Computed values

With EAM (force field), we obtain for PtCu2Al (#164) a shear modulus (Hill average) of 24.52 GPa, a Young's modulus (Hill average) of 67.62 GPa, an elastic constant C11 of 166.4 GPa, an elastic constant C12 of 115.3 GPa, an elastic constant C13 of 59.09 GPa and an elastic constant C33 of 99.20 GPa.
Calculations on Ag3Pt (#221) with DFT-PBEsol (remark: doubtful) yield a shear modulus (Hill average) of 43.35 GPa, a Poisson's ratio (Hill average) of 0.370, a longitudinal speed of sound in a polycrystal of 3.970 km/s, a transverse speed of sound in a polycrystal of 1.801 km/s and an elastic Debye temperature of 239.3 K.
Calculations on Pt2Cu3 (#164) with PET-OMAD-S (machine-learned potential) yield a shear modulus (Hill average) of 20.79 GPa, a Young's modulus (Hill average) of 59.87 GPa, an elastic constant C11 of 217.2 GPa, an elastic constant C12 of 164.0 GPa, an elastic constant C13 of 103.2 GPa and an elastic constant C33 of 327.2 GPa.
Calculations on AlB2As3 (#119) with PET-MAD-S 1.6 (machine-learned potential) yield a shear modulus (Hill average) of 77.25 GPa, a Young's modulus (Hill average) of 183.8 GPa, an elastic constant C11 of 198.2 GPa, an elastic constant C12 of 27.38 GPa, an elastic constant C13 of 60.27 GPa and an elastic constant C33 of 200.2 GPa.
With PET-OMAD-S (machine-learned potential), we obtain for C15 ScAl2 (Fd-3m) a shear modulus (Hill average) of 60.31 GPa, a Young's modulus (Hill average) of 144.7 GPa, an elastic constant C11 of 167.9 GPa, an elastic constant C12 of 36.33 GPa, an elastic constant C44 of 56.89 GPa and a Poisson's ratio (Hill average) of 0.199.
With DFT-PBEsol, we obtain for MgZnO2 (#187) (uniaxial strain ∥ [1-100]: +2%) a shear modulus (Hill average) of 51.90 GPa, a Young's modulus (Hill average) of 138.7 GPa, an energy relative to the unstrained cell of 1.222 meV/atom, a uniaxial stress, positive in tension of 1.983 GPa and a Poisson's ratio (Hill average) of 0.336.
With DFT-PBEsol, we obtain for LiBC (lithium borocarbide) (#194) (uniaxial strain ∥ [1-100]: -0.5%) a shear modulus (Hill average) of 136.7 GPa, a Young's modulus (Hill average) of 318.8 GPa, an energy relative to the unstrained cell of 0.415 meV/atom, a uniaxial stress, positive in tension of -3.247 GPa and a Poisson's ratio (Hill average) of 0.166.
Calculations on Ga2AlP2Sb (#156) with DFT (LDA) yield a shear modulus (Hill average) of 41.38 GPa, a Young's modulus (Hill average) of 104.8 GPa, an elastic constant C11 of 135.4 GPa, an elastic constant C12 of 48.48 GPa, an elastic constant C13 of 38.51 GPa and an elastic constant C33 of 151.4 GPa.
Calculations on fergusonite lanthanum niobate (#15) with PET-OMAD-S (machine-learned potential) yield a shear modulus (Hill average) of 34.95 GPa, a Young's modulus (Hill average) of 95.34 GPa, a Poisson's ratio (Hill average) of 0.364, a longitudinal speed of sound in a polycrystal of 5.281 km/s, a transverse speed of sound in a polycrystal of 2.441 km/s and an elastic Debye temperature of 340.0 K.
With PET-OMAD-S (machine-learned potential), we obtain for NbVC (#156) a shear modulus (Hill average) of 70.58 GPa, a Young's modulus (Hill average) of 189.8 GPa, an elastic constant C11 of 382.1 GPa, an elastic constant C12 of 113.3 GPa, an elastic constant C13 of 122.8 GPa and an elastic constant C33 of 355.1 GPa.
Calculations on wurtzite InN (P63mc) (-2.4% biaxial strain in the (0001) plane) with DFT-PBEsol yield a shear modulus (Hill average) of 52.28 GPa, a Young's modulus (Hill average) of 140.9 GPa, an elastic constant C11 of 230.3 GPa, an elastic constant C12 of 127.0 GPa, an elastic constant C13 of 101.5 GPa and an elastic constant C33 of 264.7 GPa. As measured, InN (P63mc) has a C11 of 225 GPa (film, grazing-incidence inelastic x-ray scattering), a C13 of 108 GPa (film, grazing-incidence inelastic x-ray scattering) and a C33 of 265 GPa (film, grazing-incidence inelastic x-ray scattering). As measured, unstrained InN (P63mc) has a C12 of 104 GPa (298 K).
Calculations on TaW2N3 (#189) with DFT-PBEsol yield a shear modulus (Hill average) of 201.6 GPa, a Young's modulus (Hill average) of 516.1 GPa, an elastic constant C11 of 686.6 GPa, an elastic constant C12 of 207.1 GPa, an elastic constant C13 of 237.2 GPa and an elastic constant C33 of 794.1 GPa.
Calculations on wurtzite beryllium telluride (#186) with PET-OMAD-S (machine-learned potential) yield a shear modulus (Hill average) of 40.43 GPa, a Young's modulus (Hill average) of 98.77 GPa, an elastic constant C11 of 117.5 GPa, an elastic constant C12 of 36.41 GPa, an elastic constant C13 of 21.99 GPa and an elastic constant C33 of 136.3 GPa.
Calculations on CaMgS2 (#123) with DFT-PBE yield a shear modulus (Hill average) of 43.03 GPa, a Young's modulus (Hill average) of 105.2 GPa, a highest zone-centre vibration of the computed cell of 308.3 cm⁻¹, an energy of mixing from CaS and MgS in the Fm-3m structure of 71.37 meV/atom, a Poisson's ratio (Hill average) of 0.223 and a longitudinal speed of sound in a polycrystal of 6.859 km/s.
Calculations on hexagonal molybdenum phosphide with PET-OMAD-S (machine-learned potential) yield a shear modulus (Hill average) of 111.8 GPa, a Young's modulus (Hill average) of 286.5 GPa, an elastic constant C11 of 301.5 GPa, an elastic constant C12 of 126.3 GPa, an elastic constant C13 of 185.7 GPa and an elastic constant C33 of 427.4 GPa.
With PET-OMAD-S (machine-learned potential), we obtain for WC-type TaC (P-6m2) a shear modulus (Hill average) of 128.7 GPa, a Young's modulus (Hill average) of 333.2 GPa, an elastic constant C11 of 434.7 GPa, an elastic constant C12 of 149.7 GPa, an elastic constant C13 of 172.7 GPa and an elastic constant C33 of 616.5 GPa. Experiment gives TaC (B1, Fm-3m) a shear modulus of 220 GPa (300 K). Experiment gives TaC (Fm-3m) a Young's modulus of 560 GPa.